Calculated properties

| formula | space group | system | measured | functional | remark | result |
|---|---|---|---|---|---|---|
| rutile tin dioxide(100) slab | - | slab thickness = 7.2 Å | SnO2 (P42/mnm): electron affinity 5 eV | PW91 | - | E_vac − E_CBM 6.55 eV |
| IrO2 | P42/mnm | Bi substituting for Ir, 1 in 8 | - | GGA-PBE | - | electronic DOS in a window of about ±0.4 eV centered on the Fermi energy 0.498 states/eV per atom |
| trigonal magnesium alanate (MgAl2H8) | P-3m1, #164 | 2D sheet, 3 ML | - | LDA | - | E_vac − E_CBM 3.53 eV |
| orthorhombic vanadium(III) oxychloride (VOCl) | Pmmn, #59 | Se dopant on a Cl site (Se_{Cl}), 25% Se-doped, under +1.5% (001) epitaxial strain | undoped VOCl (orthorhombic layered oxyhalide (FeOCl type), Pmmn): band gap 2.0 eV (optical absorption) | PBE0 | doubtful | calculated maximum gap around the Fermi energy 0.656 eV; calculated E_LUMO − E_HOMO 0.656 eV |
| Ga2Cu | - | (110)-cut slab, approximately 10 Å thick, with Co on the outermost Ga sites | - | GGA-PBEsol | - | electronic DOS in a window of about ±0.2 eV centered on the Fermi energy 0.906 states/eV per atom; DOS spin polarization near EF -52.55 %; largest atomic spin magnetic moment 1.588 Bohr magnetons |
| trigonal ordered Mg0.5Zn0.5Se(11-20) slab | P3m1, #156 | slab thickness = 8.3 Å | - | PBEsol+D3(BJ) | - | E_vac − E_CBM 3.77 eV |
| monoclinic TiGe2O6 | C2, #5 | - | - | r2SCAN+rVV10 | - | calculated min. direct gap 4.612 eV |
| trigonal indium arsenide (InAs) | P3m1, #156 | neutral As vacancy (V_{As}), biaxially strained by +2% in the (0001) plane, supercell of 36 atoms, indium-rich | - | GGA-PBEsol | doubtful | E_f 1.97 eV |
| monoclinic PdNi4(100) slab | C2/m, #12 | slab thickness = 10.8 Å | - | GGA-PBEsol | - | calculated VBM–CBM gap 0.00 eV |
| Al3N2As | P3m1 | (11-20) surface, 8.2 Å film | - | GGA-PBEsol | - | γ_surf 0.62 J/m^2 |
| rhombohedral InAlO3 | R3, #146 | - | - | GGA-PBEsol | - | bulk modulus B 163 GPa |
| delafossite PdCoO2 | R-3m | (11-20) surface, 5.6 Å film | - | r²SCAN | doubtful: it includes the strain energy of another functional's geometry | γ_surf 1.87 J/m^2 |
| NaFeAs | P4/nmm | (100) surface, 9.7 Å film | NaFeAs (P4/nmm): work function 2.45 eV (on the (001) face, by laser photoemission, on a cleaved crystal) | WC | doubtful | vacuum work function 3.07 eV |
| orthorhombic ordered Mg0.2Hg0.6Zn0.2Te(100) slab | Imm2, #44 | slab thickness = 9.1 Å | - | GGA-PBEsol | - | VBM depth below vacuum 5.11 eV |
| monoclinic tantalum diantimonide (TaSb2) | C2/m, #12 | (001) slab, slab thickness = 7.1 Å | - | SevenNet-0 (machine-learned potential) | - | γ_surf 1.35 J/m^2 |
| monoclinic ordered PtS0.5Se1.5 | P2/m, #10 | 2D sheet, thickness 1 layer | - | optB88-vdW | - | E_vac − E_CBM 4.72 eV |